Computed values

ordered Ge₀.₈₇₅Si₀.₁₂₅ in C2/m, (001) in-plane biaxial strain of +1% / PET-OMAD-S (machine-learned potential) / V/N: 22.7 Å³ per atom
α-cristobalite-like CO₂, (001)-plane biaxial strain: -3.6%, cell clamped out of plane / PBEsol (remark: without LO-TO splitting) / ω_max(Γ): 1271 cm-1 [experiment: CO2 (alpha-CO2 (cubic), Pa-3): highest zone-centre phonon 2344 cm⁻¹ (film, 65 K, infrared transmission spectroscopy)]
TiGeO₄ in Cmmm / rigid-ion Morse (force field) / softest optical mode frequency at q = 0 (negative if unstable): 223.7 cm-1
La₄Mn₃NiSi₄ in Pmm2 / MACE-MPA-0 (machine-learned potential) / Hill-averaged shear modulus GH: 24.63 GPa / Young's modulus (Voigt–Reuss–Hill average): 62.14 GPa / isotropic Poisson ratio (VRH): 0.262 / speed of sound (longitudinal, polycrystalline): 3.584 km/s / transverse wave speed cT in a polycrystalline solid: 2.037 km/s / Debye temperature ΘD from the average sound velocity: 245.2 K
TiNbSiGe in Pmm2, (001)-plane biaxial strain: +2%, cell clamped out of plane / r²SCAN / mean nearest-neighbour (NN) spacing: 2.646 Å / d_min(Nb–first shell): 2.609 Å / longest Nb–neighbour distance in the first coordination sphere: 3.210 Å
Co₃NiSi₈ in R3̄m, (0001) in-plane biaxial strain of +3% / PBE / unit cell dimension a: 3.908 Å / c lattice constant: 36.54 Å / ρ_calc: 4.745 g/cm^3 / mean nearest-neighbour (NN) spacing: 2.314 Å / d_min(Si–first shell): 2.276 Å / longest Si–neighbour distance in the first coordination sphere: 2.777 Å
Cu₂CN₂ in I4/mmm / WC / V/N: 12.0 Å³ per atom
VN in Fm-3m / LAK / DOS within ~0.2 eV of EF: 0.831 states/eV per atom / mean magnitude of the group velocity on the Fermi surface: 4.294 10⁵ m/s
2H-SiC, wurtzite starting geometry / optB86b-vdW (remark: doubtful: it includes the strain energy of another functional's geometry) / total-energy difference E − E_R3m: -775.7 meV atom⁻¹
Co₂PdPtNi₂ in P3m1 / r2SCAN+rVV10 / net magnetic moment μ: 0.99 μB/atom
MoReS₃Se in P3m1, (0001) in-plane biaxial strain of -1% / PBE+D3(BJ) / V/N: 17.3 Å³ per atom
GeBiGaSe4, sheet, on the lattice of GeBiSbSe4 / HSE06@PBE / computed minimum direct energy gap: 1.157 eV